Lattice thermal conductivity at 300 K, by material and method

2H-MoS2 (P63/mmc). Calculations give 61.2 W/(m K) with Boltzmann equation in PET-MAD, on a structure that the potential relaxed and DFT didn't, by the Boltzmann equation in a learned potential, 78.44 W/(m K) with Boltzmann equation in the hybrid HSE06+D3, by the Boltzmann equation in HSE06 and 68 W/(m K) with Boltzmann equation in r²SCAN+rVV10. Experiment gives 52 W/(m K) (thermal conductivity, 298 K, few-layer).

ferroelectric LiNbO3. Calculations give 4.03 W/(m K) with Boltzmann equation in the hybrid HSE06, by the Boltzmann equation in HSE06, 4.124 W/(m K) with DFT-PBEsol and 4.562 W/(m K) with DFT-r2SCAN. Measurements give 4.6 W/(m K) (thermal conductivity).

rock-salt NaI. Calculations give 2.14 W/(m K) with Boltzmann equation in r²SCAN+rVV10 and 2.2 W/(m K) with r²SCAN+rVV10. Experiment gives 1.8 W/(m K) (thermal conductivity, 300 K) and 1.33 W/(m K) (thermal conductivity, NaCl structure, 298 K).

ZnAs (Pbca). Calculations give 3.34 W/(m K) with Boltzmann equation in PET-MAD, on a structure that the potential relaxed and DFT didn't, by the Boltzmann equation in a learned potential. Experiment gives 2 W/(m K) (thermal conductivity, 295 K, total conductivity measured at 2-400 K).

rock-salt BaO. Calculations give 3.658 W/(m K) with DFT-r2SCAN and 3.324 W/(m K) with PET-MAD-S 1.6 (machine-learned potential). Measurements give 3 W/(m K) (thermal conductivity, 300 K, experimental value quoted from Landolt-Börnstein) and 2.3 W/(m K) (thermal conductivity, 300 K).

strontium fluorapatite (Sr5(PO4)3F). Calculations give 1.4 W/(m K) with DFT-r2SCAN. In the lab it is 2 W/(m K) (thermal conductivity, undoped).

zinc-blende AlAs (F-43m). Calculations give 73.4 W/(m K) with DFT-PBEsol, 76.05 W/(m K) with PET-OMat-S+D3(BJ) (machine-learned potential) and 101.5 W/(m K) with DFT-r2SCAN. Experiment gives 0.91 W/(cm K), or 91 W/(m K) (thermal conductivity, zincblende, 300 K), 0.8 W/(cm K), or 80 W/(m K) (thermal conductivity, 300 K) and 84 W/(m K) (thermal conductivity, bulk, approximate value).

orthorhombic perovskite TbScO3. Calculations give 3.7 W/(m K) with DFT-r2SCAN. Experiment gives 2.9 W/(m K) (thermal conductivity, 350 K, 3-omega).